Computed values

Gd-211 (Gd211) was studied in HSEsol, where its electronic contribution to the dielectric constant equals 4.39.
silver orthoperiodate in #167 (on the r2SCAN structure) was studied in evGW0, where its computed band gap equals 1.3 eV. In the lab, it shows a band gap of 1.4 eV (optical).